Simulation summary

We ran optB88-vdW on TaNb<sub>4</sub>N<sub>5</sub> (tantalum niobium nitride) in C2/m, monoclinic (pressure: 10 GPa) and found that its mean atomic volume is 10.6 Å^3/atom.
When perovskite sodium zinc fluoride is calculated with SevenNet-0 (machine-learned potential), the mean atomic volume is 12.3 Å^3/atom. In the lab, NaZnF3 (Pnma) shows a volume of 11.72 Å³/atom (293 K, diffraction).
We ran r2SCAN on cubic barium tin oxide in Pm-3m, cubic and found that its mean atomic volume is 14.2 Å^3/atom. Experiment gives BaSnO3 (Pm-3m) a volume of 13.87 Å³/atom (diffraction).
When Pb<sub>2</sub>SnTiO<sub>6</sub> (lead tin titanium oxide) in Pmm2, orthorhombic is calculated with PBE, the mean atomic volume is 14.9 Å^3/atom.
We ran PBE on AgCu2Ti in F-43m and found that its mean atomic volume is 14.6 Å^3/atom.
We ran SevenNet-l3i5 (machine-learned potential) on ScBi2AlO6 in R3 and found that its mean atomic volume is 12.7 Å^3/atom.
We ran PET-MAD-S 1.6+D3(BJ) (machine-learned potential) on Bi<sub>3</sub>SbSe<sub>3</sub>Te<sub>3</sub> in R3m, rhombohedral and found that its mean atomic volume is 31.1 Å^3/atom.
When Cs2MnS2 in Ibam is calculated with PBE (remark: not the ground state), the mean atomic volume is 34.0 Å^3/atom. In the lab, Cs2MnS2 (Ibam) shows a volume of 33.54 Å³/atom (diffraction).
When BaPbO2S in P4/mmm (at 4.5 GPa) is calculated with PBE, the mean atomic volume is 19.4 Å^3/atom.
We ran MACE-MPA-0 (machine-learned potential) on NbWCSi in P4/mmm, tetragonal and found that its mean atomic volume is 13.4 Å^3/atom.
When Sc<sub>3</sub>In<sub>2</sub>N<sub>5</sub> (scandium indium nitride) in I4/mmm, tetragonal (under biaxial strain of +1.5% in the (001) plane) is calculated with r²SCAN+D3(BJ), the mean atomic volume is 12.0 Å^3/atom.
We ran PBE on Nb<sub>2</sub>ZrC (niobium zirconium carbide) in P6<sub>3</sub>/mmc, hexagonal and found that its mean atomic volume is 16.4 Å^3/atom.
We ran MACE-MPA-0 (machine-learned potential) on Ga<sub>2</sub>NAs in P3m1, trigonal and found that its mean atomic volume is 17.3 Å^3/atom.
When ScTiBiAlO<sub>6</sub> in R3, rhombohedral (under biaxial strain of -1.6% in the (0001) plane) is calculated with CHGNet 0.3.0 (machine-learned potential), the mean atomic volume is 11.6 Å^3/atom.
We ran rev-vdW-DF2 on HfNbTi<sub>2</sub>O<sub>8</sub> (hafnium niobium titanium oxide) in Pmmm, orthorhombic and found that its mean atomic volume is 11.4 Å^3/atom.
We ran r2SCAN on B2 MnZn (under biaxial strain of -1.6% in the (001) plane) and found that its mean atomic volume is 14.1 Å^3/atom. Measurements on unstrained MnZn (Pm-3m) find a volume of 14.47 Å³/atom (diffraction).
When Pb2HfSnO6 in P4/mmm (at 5 GPa) is calculated with r2SCAN, the mean atomic volume is 13.3 Å^3/atom.
We ran PBE on beta-NiZn in Pm-3m, cubic and found that its mean atomic volume is 12.1 Å^3/atom. When it is measured, the volume is 12.30 Å³/atom (diffraction).
We ran r²SCAN+rVV10 on zinc-blende tantalum mononitride and found that its mean atomic volume is 13.3 Å^3/atom. Experiment gives TaN (P6/mmm) a volume of 11.28 Å³/atom (diffraction).
When hexagonal-diamond Ge in P63/mmc is calculated with r2SCAN, the mean atomic volume is 22.9 Å^3/atom. In the lab, Ge (Fd-3m) shows a volume of 22.64 Å³/atom (298 K, diffraction).
When TaNbO<sub>4</sub> (tantalum niobium oxide) in Pmmm, orthorhombic (uniaxial strain ∥ [010]: +1%) is calculated with PBEsol, the mean atomic volume is 11.7 Å^3/atom.
When Sr<sub>2</sub>AlSbO<sub>6</sub> in Fm-3m, cubic (pressure: 5 GPa) is calculated with PBE+D4, the mean atomic volume is 11.6 Å^3/atom.
When TaMoC<sub>2</sub> (tantalum molybdenum carbide) in R-3m, rhombohedral (pressure: 9 GPa) is calculated with PBE, the mean atomic volume is 10.6 Å^3/atom.
We ran MACE-MPA-0 (machine-learned potential) on Mg3Zn2O5 in R-3m and found that its mean atomic volume is 9.9 Å^3/atom.
We ran PBE on Li<sub>2</sub>AgAlN<sub>2</sub> (lithium silver aluminum nitride) in Pmn2<sub>1</sub>, orthorhombic and found that its mean atomic volume is 10.7 Å^3/atom.
We ran LDA on Pb<sub>3</sub>C<sub>2</sub>Ge in P3m1, trigonal (pressure: 3 GPa) and found that its mean atomic volume is 20.6 Å^3/atom.
We ran MACE-MPA-0+D3(BJ) (machine-learned potential) on MgZn<sub>2</sub>In<sub>2</sub>O<sub>6</sub> (magnesium zinc indium oxide) in R3m, rhombohedral (under biaxial strain of +1.6% in the (0001) plane) and found that its mean atomic volume is 13.3 Å^3/atom.
We ran PBEsol on Ge2Sb2Se2Te3 in Cm and found that its mean atomic volume is 28.1 Å^3/atom.
We ran PBEsol on Fe5PtNi4 in P4/mmm and found that its mean atomic volume is 11.4 Å^3/atom.
When MgZnF<sub>4</sub> (magnesium zinc fluoride) in Cmmm, orthorhombic is calculated with PBE, the mean atomic volume is 11.8 Å^3/atom.
When Ge<sub>15</sub>Si in Pm, monoclinic (pressure: 1 GPa) is calculated with GFN1-xTB (tight binding), the mean atomic volume is 23.9 Å^3/atom.
When MnZn3 in P4/mmm (-0.8% biaxial strain in the (001) plane) is calculated with PET-OMat-S (machine-learned potential), the mean atomic volume is 12.9 Å^3/atom. Experiment gives unstrained MnZn3 (Pm-3m) a volume of 14.38 Å³/atom (diffraction).